Benchmark for SrHg2 (P6/mmm)

Volume: calculated: r2SCAN 28.63 Å³/atom; PET-MAD-S 1.6 (machine-learned potential) 28.69 Å³/atom; PBEsol 27.83 Å³/atom; SCAN 28.09 Å³/atom; r2SCAN+rVV10 27.75 Å³/atom; PBEsol+D3(BJ) 26.06 Å³/atom | expt.: 27.13 Å³/atom (diffraction)
Lattice constant c: calculated: r2SCAN 3.969 Å | expt.: 3.869 Å (AlB2 type)
Lattice constant a: calculated: r2SCAN 5.021 Å | expt.: 4.929 Å (AlB2 type)